Simulation summary

Task: estimate the LDA result for wurtzite BeTe [P63mc].
Answer: volume 21 Å³/atom

Task: estimate the PET-OMAD-S (machine-learned potential) result for Zn3SeTe2 [P3m1].
Answer: volume 26 Å³/atom

Task: estimate the PBEsol result for TiMoN2 [Cc] (+0.75% biaxial strain in the (100) plane).
Answer: volume 10 Å³/atom

Task: estimate the PBE result for BaSrMg4As4 [P-3m1].
Answer: volume 26 Å³/atom

Q: What does PBE give for Ru3Cu2 [P-3m1]?
A: The volume is 14 Å³/atom.

Q: What does PBEsol give for TaWN2 [P3m1] (biaxially strained by -1.6% in the (0001) plane)?
A: The volume is 12 Å³/atom.

Q: What does PET-OMat-S (machine-learned potential) give for ZrTi3O8 [C222] (uniaxial [001] strain of -2.4%)?
A: The volume is 12 Å³/atom.

Q: What does r2SCAN give for Au2SiP2 [Cmcm] (at 1.5 GPa)?
A: The volume is 19 Å³/atom.

Q: What does r2SCAN give for cubic HfO2?
A: The volume is 11 Å³/atom.
In the lab, HfO2 (Fm-3m) shows a volume of 11.15 Å³/atom (diffraction).

Q: What does PET-MAD-S 1.6 (machine-learned potential) give for ScInN2 [C2/m] (biaxially strained by -1% in the (001) plane)?
A: The volume is 12 Å³/atom.

Q: What does MACE-MPA-0 (machine-learned potential) give for Pt2Si [P6_3/mmc] (under 6 GPa pressure) (remark: doubtful: it relaxed to a cell whose proportions differ from the given one's by over 8%)?
A: The volume is 14 Å³/atom.
When Pt2Si (I4/mmm) at ambient pressure is measured, the volume is 15.49 Å³/atom (diffraction).

Q: What does PET-MAD-S 1.6 (machine-learned potential) give for NaCuSe [P4/nmm] (-2.4% uniaxial strain along [110])?
A: The volume is 18 Å³/atom.
Experimentally, unstrained NaCuSe (P4/nmm) has a volume of 19.11 Å³/atom (diffraction).

Task: estimate the rVV10 result for CaPd2P2 [I4/mmm].
Answer: volume 17 Å³/atom

Task: estimate the r2SCAN result for SnSiO4 [Pc].
Answer: volume 17 Å³/atom

Task: estimate the RPBE result for 2H-SiC [P6_3mc] (biaxially strained by +2.4% in the (10-10) plane).
Answer: volume 11 Å³/atom
As measured, unstrained SiC (P63mc) has a volume of 10.34 Å³/atom (diffraction).

Q: What does PBE give for Cu [Fm-3m]?
A: The volume is 12 Å³/atom.
As measured, it has a volume of 11.79 Å³/atom (293 K, diffraction).

Q: What does PBEsol give for ThCr2Si2-type LaPd2As2?
A: The volume is 19 Å³/atom.

Task: estimate the PBEsol result for SnGe7 [R3m] (+3% biaxial strain in the (0001) plane).
Answer: volume 25 Å³/atom

Task: estimate the PBEsol result for Ge5C3 [Pm] (under 3 GPa pressure).
Answer: volume 13 Å³/atom

Q: What does PBE give for Hf3Co3GeSi2 [P-62m]?
A: The volume is 15 Å³/atom.

Task: estimate the PET-OMAD-S+D3(BJ) (machine-learned potential) result for Sb2As2Se3Te3 [Pm] (+2.4% uniaxial strain along [100]).
Answer: volume 26 Å³/atom

Q: What does PBEsol give for TiW4Ru5 [P4/mmm] (+2.4% biaxial strain in the (001) plane)?
A: The volume is 15 Å³/atom.

Task: estimate the PET-MAD-S 1.6 (machine-learned potential) result for Li2TaNbO6 [R3].
Answer: volume 10 Å³/atom

Q: What does AM05 give for ZnSiPBi [R3m]?
A: The volume is 25 Å³/atom.